{"compound": "tetragonal barium titanate", "space_group": "P4mm", "method": "HSE06 hybrid DFT", "calculated smallest direct gap [eV]": 3.817, "measured": "smallest direct gap 3.13 eV (tetragonal, single crystal, 298 K, from k^2 extrapolation, optical absorption edge)"}
{"compound": "orthorhombic BaSrZr2O6", "space_group": "Pmm2", "system": "uniaxially strained by -3% along [001]", "method": "PBEsol0", "calculated smallest direct gap [eV]": 5.705}
{"compound": "trigonal MgCdHgSe3", "space_group": "P3m1", "system": "(11-20) biaxial strain, ε_∥ = +1.6%, ε_⊥ = 0", "method": "r2SCAN meta-GGA", "calculated smallest direct gap [eV]": 0.546}
{"compound": "hexagonal KZnP", "space_group": "P6_3/mmc", "system": "biaxially strained by +2% in the (0001) plane", "method": "DFT-LDA", "calculated smallest direct gap [eV]": 0.612}
{"compound": "tetragonal TiO2 (titanium dioxide)", "space_group": "P4_2/nmc", "system": "keeping the HfO2 lattice", "method": "PBEsol+U", "calculated smallest direct gap [eV]": 2.262, "measured": "unstrained TiO2 (anatase, I41/amd): smallest direct gap 3.5 eV"}
{"compound": "Ga2PAs", "space_group": "P3m1", "system": "-0.8% uniaxial strain along [0001]", "method": "HSE06@PBE", "calculated smallest direct gap [eV]": 1.459, "measured": "GaP0.5As0.5 (alloy, F-43m): smallest direct gap 2.04 eV (polycrystal, 1e+17 carriers per cm³, 300 K, electroreflectance)"}
{"compound": "Mg2HgZnTe4", "space_group": "R3m", "method": "DFT (PBE)", "calculated smallest direct gap [eV]": 0.573}
{"compound": "cubic barium zirconate", "system": "at 8 GPa, starting from the Pm-3m structure", "method": "HSE06@PBE", "calculated smallest direct gap [eV]": 5.341, "measured": "BaZrO3 (cubic perovskite, Pm-3m) at ambient pressure: smallest direct gap 4.86 eV (UV-visible transmittance)"}
{"compound": "orthorhombic WMoO6", "space_group": "Pmm2", "system": "biaxially strained by +1.2% in the (001) plane", "method": "HSE06@PBE", "calculated smallest direct gap [eV]": 2.228}
{"compound": "BaTe", "space_group": "Fm-3m", "system": "on the lattice of EuTe", "method": "r2SCAN meta-GGA", "calculated smallest direct gap [eV]": 1.636}
{"compound": "Bi3SbTe6", "space_group": "Pm", "system": "+1.2% uniaxial strain along [100]", "method": "r2SCAN+D3(BJ)", "calculated smallest direct gap [eV]": 0.540}
{"compound": "orthorhombic SnGeSi2O8", "space_group": "Cmm2", "system": "(001) biaxial strain, ε_∥ = -3%, ε_⊥ = 0", "method": "HSE06@PBE", "calculated smallest direct gap [eV]": 5.208}
{"compound": "rhombohedral GaP (gallium phosphide)", "space_group": "R-3m", "system": "biaxially strained by -1% in the (11-20) plane", "method": "HSE06 hybrid DFT", "calculated smallest direct gap [eV]": 1.959, "measured": "unstrained GaP (zincblende, F-43m): smallest direct gap 2.89 eV (0 K)"}
{"compound": "tetragonal Hg2GeSe4", "space_group": "I-4", "system": "biaxially strained by +1% in the (100) plane", "method": "HSE06@PBE", "calculated smallest direct gap [eV]": 1.150, "measured": "unstrained Hg2GeSe4 (low-temperature tetragonal, I-4): band gap 1.17 eV"}
{"compound": "Al5InN6", "space_group": "P31m", "method": "HSE06@PBE", "calculated smallest direct gap [eV]": 4.347}
{"compound": "orthorhombic BiSbO4 (bismuth antimonate)", "space_group": "Cmmm", "system": "uniaxially strained by +1.6% along [010]", "method": "DFT (PBE)", "calculated smallest direct gap [eV]": 1.880}